Computed values

Q: What does DFT-PBE give for CaPd2As2(100) surface (I4/mmm) (t_film = 6.5 Å) (remark: doubtful)?
A: The density of states within about 0.2 eV of the Fermi level is 0.416 states/eV per atom.

Task: estimate the DFT-PBEsol result for RuNiSi(10-10) surface (P-62m) (t_film = 11.5 Å).
Answer: density of states within about 0.2 eV of the Fermi level 1.011 states/eV per atom

Q: What does PW91 give for the (10-10) surface of PdNi (R-3m) (5.4 Å film) (remark: doubtful: it includes the strain energy of another functional's geometry)?
A: The surface energy is 1.82 J/m2.

Task: estimate the DFT-PBEsol result for gold diantimonide(001) surface (Pa-3) (t_film = 6.7 Å).
Answer: mean distance to the nearest neighbour 2.711 Å, distance between the film's outermost nuclei 4.917 Å and shortest distance between two atoms 2.708 Å

Task: estimate the DFT-PBEsol result for Si-site Ga (next to 4 C) in ordered Si1.5Ge0.5C (I-4m2) (1 out of 15).
Answer: lattice constant a 3.257 Å, lattice constant c 14.97 Å, mean distance from the doped site to its 4 nearest neighbours 2.065 Å and change in volume per atom 1.034 %

Q: What does DFT-PBEsol give for t-tellurium(0001) surface (t_film = 7.9 Å) (remark: doubtful)?
A: The mean distance to the nearest neighbour is 2.901 Å.

Task: estimate the HSEsol result for neutral antisite Mg on the Zn sublattice in Mg3ZnS3O (Amm2) (supercell size: 32 atoms).
Answer: computed widest gap near the Fermi level 3.163 eV and computed gap between filled and empty levels 3.163 eV

Task: estimate the DFT-PBE result for tetragonal strontium hafnate(100) surface (t_film = 8.7 Å).
Answer: electron affinity 2.34 eV

Q: What does DFT-PBE give for Pb substituting for Al (site 1 of 3) in ScAl3N4 (P3m1) (1 in 12) (remark: doubtful)?
A: The net spin moment of the cell is 0.125 μB and the largest spin moment on one atom is 0.021 μB.

Task: estimate the DFT-PBE result for D019 Ni3Sn(0001) surface (t_film = 8.5 Å) (remark: doubtful).
Answer: density of states within about 0.2 eV of the Fermi level 0.951 states/eV per atom

Task: estimate the DFT-r2SCAN result for Bi5Si3 (Pm-3m) (remark: doubtful: the cell and its end members may not have kept one structure).
Answer: energy of mixing from Si and Bi in the Pm-3m structure 268.3 meV/atom

Task: estimate the PBEsol+SOC result for MoGeSi(110) surface (I4mm) (t_film = 11.6 Å).
Answer: work function 4.32 eV

Q: What does MACE-MPA-0+D3(BJ) (machine-learned potential) give for β-AlGaO3?
A: The formation energy is -2.64 eV/atom.

Task: estimate the HSE03 result for Sc2CS(11-20) surface (P3m1) (t_film = 5.7 Å).
Answer: computed band gap 1.45 eV

Task: estimate the DFT-PBE result for the (11-20) surface of HgZnBiBr (P3m1) (4.7 Å film).
Answer: surface energy 0.04 J/m2

Q: What does PW91 give for N-site B in rock-salt zirconium mononitride (Fm-3m) (25% B-doped)?
A: The density of states within about 0.4 eV of the Fermi level is 0.296 states/eV per atom.

Q: What does DFT-PBE give for a neutral Ni-on-Pd antisite in PtPdNi2Si4 (Pm) (32-atom cell)?
A: The density of states within about 0.4 eV of the Fermi level is 0.310 states/eV per atom.

Q: What does DFT-PBEsol give for Pb substituting for Cu in Cu3VSe4 (P-43m) (1 in 12)?
A: The substitution energy is 1.78 eV.

Q: What does DFT-PBEsol give for the (100) surface of CoPtNi (P4/nmm) (3.9 Å film)?
A: The mean distance to the nearest neighbour is 2.385 Å, the distance between the film's outermost nuclei is 2.862 Å and the shortest distance between two atoms is 2.239 Å.

Q: What does DFT (LDA) give for the (001) face of alpha-sodium trioxovanadate(V) (t_film = 5.6 Å)?
A: The computed band gap is 3.05 eV.
As measured, bulk NaVO3 (C2/c) has a band gap of 3.1 eV (powder, 295 K, diffuse reflectance).

Q: What does SevenNet-0 (machine-learned potential) give for Tl2CdSnTe4 (I-42m)?
A: The formation energy is -0.34 eV/atom.

Q: What does DFT (LDA) give for Be3Mn (Pm-3m)?
A: The density of states within about 0.2 eV of the Fermi level is 0.557 states/eV per atom, the mean Fermi velocity is 2.670 10⁵ m/s, the spin polarisation near the Fermi level is 59.44 % and the largest spin moment on one atom is 0.818 μB.

Task: estimate the WC result for Co2NiSi6(001) surface (Immm) (t_film = 5.6 Å).
Answer: density of states within about 0.2 eV of the Fermi level 0.452 states/eV per atom

Q: What does DFT-PBEsol give for FeNiB(110) surface (Fmmm) (t_film = 3.6 Å)?
A: The density of states within about 0.2 eV of the Fermi level is 0.983 states/eV per atom, the spin polarisation near the Fermi level is -46.63 % and the largest spin moment on one atom is 2.567 μB.